Computed values

Within DFT (PBEsol), a neutral interstitial Ar atom in tetragonal LiAgCl2 (P-4m2, No. 115) (supercell of 32 atoms) is found to have a theoretical widest DOS gap near the Fermi level E_F of 2.341 eV and a theoretical energy of the lowest unoccupied state relative to the highest occupied state of 2.341 eV.

tetragonal silver aluminium oxide (I-42d, No. 122) was studied in r2SCAN+D3(BJ), where its theoretical energy band gap equals 1.14 eV. Measurements on AgAlO2 (Pna21) find a band gap of 2.95 eV (powder).

Ta2MoSi2 (P4/mbm) was studied in PBEsol+DMFT, where its largest screened d-shell local moment in the paramagnetic phase equals 0.151 μ_B, its instantaneous d-shell moment (maximum over sites) equals 1.736 μ_B and its quasiparticle mass enhancement 1/Z equals 1.067.

Cu incorporated on the Ni sublattice in hexagonal Ni3In (P63/mmc, No. 194) (1-in-18 replacement) was studied in HSE06 hybrid DFT (remark: doubtful), where its total spin moment per cell equals 9.52 μ_B.

monoclinic TaSn2S3TeSe2 (Cm, No. 8) was studied in MS2 (remark: doubtful: it includes the strain energy of another functional's geometry), where its E_form equals -0.50 eV per atom.

Within r2SCAN meta-GGA, neutral antisite Ta on the Na sublattice in rhombohedral NaSr3TaO6 (R-3c, No. 167) (supercell of 44 atoms) (remark: doubtful) is found to have a maximum spin magnetic moment on a single atom of 0.799 μ_B.

tetragonal Fe2IrAl3 (P4/mmm, No. 123) was studied in DFT (PBEsol), where its bulk modulus B_0 equals 208 GPa.

tetragonal Fe13Co3 (P4/mmm, No. 123) was studied in r2SCAN+rVV10, where its average DOS within approximately ±0.4 eV of the Fermi level equals 0.547 states/eV per atom, its spin polarization around the Fermi energy equals -45.91 % and its maximum spin magnetic moment on a single atom equals 2.834 μ_B.